Experimentally, VS (P63/mmc) has a volume of 14.21 Å³/atom (diffraction).
Q: What does r²SCAN give for NiAs-type vanadium(II) sulfide?
A: The V/N is 13.3 Å³ per atom.

Task: estimate the PBEsol result for In5Al3P8 (space group R3m) (R3m order with 38% unlike pairs).
Answer: V/N 23.4 Å³ per atom

Task: estimate the PET-OMat-S (machine-learned potential) result for orthorhombic PtRu3 (space group Immm, No. 71).
Answer: V/N 14.8 Å³ per atom

When Pd (Fm-3m) is measured, the volume is 14.75 Å³/atom (diffraction).
Task: estimate the LDA result for cubic palladium (space group Fm-3m, No. 225).
Answer: V/N 14.1 Å³ per atom

Q: What does SevenNet-0 (machine-learned potential) give for rhombohedral Fe3SO6 (space group R3, No. 146) (at p = 5 GPa)?
A: The V/N is 11.8 Å³ per atom.

Task: estimate the SevenNet-l3i5 (machine-learned potential) result for Mg2ZrTiO6 (space group I4mm).
Answer: V/N 14.1 Å³ per atom

Q: What does PBE give for tetragonal TaScBa2O6 (space group P4/mmm, No. 123)?
A: The V/N is 14.3 Å³ per atom.

Q: What does PBE+D3(BJ) give for rhombohedral WNbS4 (space group R3m, No. 160) (at p = 1.5 GPa)?
A: The V/N is 17.3 Å³ per atom.

Q: What does r²SCAN give for Hf2ZrRuN4 (space group Pmmm) (-1.6% biaxial strain in the (001) plane)?
A: The V/N is 11.1 Å³ per atom.

Experimentally, unstrained Ni2La (Fd-3m) has a volume of 16.56 Å³/atom (diffraction).
Q: What does PBE give for cubic Laves phase Ni2La ((001) biaxial strain, ε = -1.5%)?
A: The V/N is 16.5 Å³ per atom.

Task: estimate the PW91 result for orthorhombic GaIn3P4 (space group Pmmm, No. 47) (at p = 4.5 GPa).
Answer: V/N 19.9 Å³ per atom

Q: What does SevenNet-l3i5 (machine-learned potential) give for orthorhombic NbTi2HfSi8 (space group Amm2, No. 38) ((001) biaxial strain, ε = +4.5%)?
A: The V/N is 15.7 Å³ per atom.

Task: estimate the r²SCAN result for rhombohedral Ta2CS (space group R-3m, No. 166) ((10-10) biaxial strain, ε = -3.6%).
Answer: V/N 13.3 Å³ per atom

Task: estimate the PET-MAD-S 1.6+D3(BJ) (machine-learned potential) result for orthorhombic B8N6PAs (space group Pmm2, No. 25) (at p = 4.5 GPa).
Answer: V/N 9.8 Å³ per atom

Q: What does GFN1-xTB (tight binding) give for monoclinic SiGe (space group Cm, No. 8) ((010) biaxial strain, ε = -3%)?
A: The V/N is 22.3 Å³ per atom.

Q: What does LDA give for monoclinic Ni2PdTiSi4 (space group Pm, No. 6) ((001) biaxial strain, ε = -1%)?
A: The V/N is 13.0 Å³ per atom.